## Mo₃NbTaTi (Cmm2)
r²SCAN results
formation energy: -0.1 eV/atom

## Be₂CdSe₂Te₄Zn₃ (C2)
GGA-PBEsol results
lowest optical phonon at the zone centre (negative if imaginary): 43.75 cm⁻¹

## CuInOS (C2/m)
TM results
electron effective mass: 0.29 m_e

## Ga₂Ge₃InLa₃Y₃ (C2), ε_biax = -1.5% in the (001) plane
HSE results
density of states within about 0.4 eV of the Fermi level: 0.556 states/eV per atom
energy relative to the unstrained cell: 5.681 meV/atom
mean in-plane stress, positive in tension: -2.408 GPa

## Hf₂N₃Y (P3̄m1)
r²SCAN results
volume: 12 Å³/atom

## S₂SeTeZn₄ (I4̄), ε_biax = -1% in the (100) plane
GGA-PBEsol results
remark: without LO-TO splitting
highest zone-center phonon: 312 cm-1

## In₂N₃Sc (P3m1), ε_biax = +2% in the (0001) plane
GGA-PBEsol results
energy relative to the unstrained cell: 9.787 meV/atom
mean in-plane stress, positive in tension: 5.156 GPa

## HfIrLiSn (F4̄3m)
r²SCAN results
lattice constant a: 6.425 Å
density: 12.43 g/cm³
mean distance to the nearest neighbour: 2.782 Å

## AlCa₂Mg₃ (R3̄m)
AM05 results
volume: 26 Å³/atom

## Ag₂Au₃Cu (C2/m), +3% strain applied along the [010] axis
MGGAC results
computed band gap: 0.0 eV

## Mg₂Pb₃S₃Se₂ (R3̄m)
HISS results
electron effective mass: 0.30 m_e

## Al₃CoNiRu (P4mm), (001) biaxial strain, ε∥ = +2%, ε⊥ = 0
HSE results
density of states within about 0.2 eV of the Fermi level: 0.199 states/eV per atom
energy relative to the unstrained cell: 13.39 meV/atom
mean in-plane stress, positive in tension: 8.520 GPa

## AlGaNa₂S₄ (I4̄)
GGA-PBEsol results
hole mass (harmonic mean over directions): 0.690 m_e
elastic constant C11: 81.64 GPa
elastic constant C12: 29.69 GPa
elastic constant C13: 32.04 GPa
elastic constant C33: 29.94 GPa

## LaLiS₂ (R3̄m)
PBEsol+D3 results
remark: without LO-TO splitting
highest zone-center phonon: 304 cm-1

## IrO₂ (iridium oxide) (P4₂/mnm), +2% strain applied along the [100] axis
LDA results
volume: 10 Å³/atom
experimental value: unstrained IrO2 (P42/mnm): volume 10.68 Å³/atom (diffraction)

## BeCdSeTe₃Zn₂ (Pm), pressurized to 4 GPa
r²SCAN results
lattice constant a: 7.217 Å
lattice constant b: 4.120 Å
lattice constant c: 7.245 Å
density: 5.852 g/cm³
mean distance to the nearest neighbour: 2.438 Å
shortest distance from Be to its first shell of neighbours: 2.373 Å